First-principles data

MgZnO2 (space group P3m1), +3% uniaxial strain along [11-20]; GGA-PBEsol; mean transverse normal strain: -1.172 %
Al (space group Fm-3m); SevenNet-l3i5 (machine-learned potential); volume per atom: 16 A^3/atom [experiment: volume = 16.41 Å³/atom (diffraction)]
ScIn2AlO6 (space group R3, #146), on the lattice of ScGa2AlO6; GGA-PBE; avg. NN distance rNN: 1.910 angstrom; ⟨dNN⟩ (In site, 6-fold coordination): 2.127 angstrom
MgTiCo6C2 (space group P4/mmm, #123), -2% uniaxial strain along [100]; MACE-MPA-0 (machine-learned potential); volume per atom: 10 A^3/atom
TiGe2O6 (space group C2, #5), +1.5% biaxial strain in the (001) plane; PBE0; calculated Eg: 6.8 eV
TaWTe4, ultrathin sheet; r2SCAN+rVV10; density of states within about 0.2 eV of the Fermi energy: 0.594 states/eV per atom
CuIn3 (space group Immm, #71); r2SCAN+rVV10 (remark: doubtful); Fermi-surface average of vF: 11.19 10⁵ m/s
Cu3Al3N2F6 (space group P-4m2); DFT-LDA (remark: doubtful: the gap is so narrow that the bands may be crossed or inverted); calculated direct gap Eg,dir: 0.171 eV
L21 Co2FeSi; GGA-PBE; magnetization M: 1.4 μB per atom [experiment: saturation moment per atom = 1.5 μB (L2_1 Heusler)]
lithium calcium silicate (space group I-42m, #121), at 7.5 GPa; HSE06@PBE; calculated direct gap Eg,dir: 8.241 eV
Sr3Ti2SnO9 (space group P4/mmm); GGA-PBEsol; CBM effective mass: 0.60 m₀
InGaAl2Sb4 (space group Cm, #8); HSE06@PBE; calculated Eg: 1.1 eV
LuAP (space group R3c, #161); HSE06@PBE; calculated direct gap Eg,dir: 6.977 eV
A15 Mo3Ga, -2% biaxial strain in the (001) plane; DFT-LDA; density of states within about 0.2 eV of the Fermi energy: 0.445 states/eV per atom
Ru3IrO8 (space group C2/m, #12), +1.5% biaxial strain in the (001) plane; r²SCAN; volume per atom: 11 A^3/atom
L12 Pt3Ag; r²SCAN (remark: without LO-TO splitting); ω_max(Γ): 198 cm^-1